Computed values

According to LAK, AlPd7 (space group I4/mmm, tetragonal) has a theoretical band-gap energy of 0.00 eV.
According to DFT (r2SCAN), CoVGe2 (space group P4/nmm, tetragonal) has a theoretical band-gap energy of 0.00 eV.
According to hybrid DFT (HSE06), Ta3Zr (space group Fm-3m, cubic) (lattice fixed to that of TiTa3) has a theoretical band-gap energy of 0.00 eV.
According to vdW-DF-cx, AgBGeS4 (space group I-4, tetragonal) has a theoretical band-gap energy of 1.88 eV.
At the hybrid DFT (HSE06) level, InSH (space group P-6m2, hexagonal) (lattice fixed to that of ScSH) shows a theoretical band-gap energy of 0.00 eV.
According to HISS, germanium(II) selenide (GeSe) (space group P63/mmc, hexagonal) (+1.2% (10-10) biaxial strain) has a theoretical band-gap energy of 0.00 eV. As measured, unstrained GeSe (Pnma) has a band gap of 1.13 eV (single crystal, room-temperature absorption).
At the rVV10 level, ZrSrSb2 (space group R-3m, rhombohedral) shows a theoretical band-gap energy of 0.00 eV.
According to WC, ScV2 (space group P6/mmm) (+3% biaxial strain in the (0001) plane, other dimensions held) has a theoretical band-gap energy of 0.00 eV.